Computed values

Within LAK, ordered NbAs0.5P0.5 (Imm2, orthorhombic) ((001) biaxial strain, ε = -0.75%) is found to have a density of states within about 0.2 eV of the Fermi level of 0.147 states/eV per atom.
GdRu2Ge2 (I4/mmm) (on the lattice of GdRu2Si2) was studied in r2SCAN, where its density of states within about 0.2 eV of the Fermi level equals 0.467 states/eV per atom, its spin polarisation near the Fermi level equals -5.78 % and its largest spin moment on one atom equals 6.832 μB.
Within vdW-DF2, Mn3Ga (Pm-3n) is found to have a density of states within about 0.2 eV of the Fermi level of 1.409 states/eV per atom, a spin polarisation near the Fermi level of 38.27 % and a largest spin moment on one atom of 0.427 μB. Measurements on Mn3Ga (I4/mmm) find an ordered moment of 2 μB (powder, for Mn, neutron diffraction).
Within PBE, CoZnTe2 (P3m1, trigonal) ((11-20) biaxial strain, ε = +0.75%) is found to have a density of states within about 0.2 eV of the Fermi level of 0.570 states/eV per atom, a mean Fermi velocity of 2.960 10⁵ m/s, a spin polarisation near the Fermi level of -22.16 %, a largest spin moment on one atom of 1.726 μB, an energy relative to the unstrained cell of 0.684 meV/atom and a mean in-plane stress, positive in tension of 0.564 GPa.
Within PBEsol, cubic Laves phase LaIr2 (+1.2% [110] uniaxial strain) (remark: doubtful) is found to have a density of states within about 0.2 eV of the Fermi level of 0.545 states/eV per atom.
Within PBE, La2CoNi (R3m, rhombohedral) (4 GPa) is found to have a density of states within about 0.2 eV of the Fermi level of 1.204 states/eV per atom.
Within PBE, RhCo (P-6m2, hexagonal) ((10-10) biaxial strain, ε = -2.4%) is found to have a density of states within about 0.2 eV of the Fermi level of 1.153 states/eV per atom, a mean Fermi velocity of 3.457 10⁵ m/s, a spin polarisation near the Fermi level of -2.34 % and a largest spin moment on one atom of 1.895 μB.
Within revPBE, FeCoPt2 (F-43m, cubic) is found to have a density of states within about 0.2 eV of the Fermi level of 1.011 states/eV per atom, a mean Fermi velocity of 2.764 10⁵ m/s, a spin polarisation near the Fermi level of -51.24 % and a largest spin moment on one atom of 2.999 μB.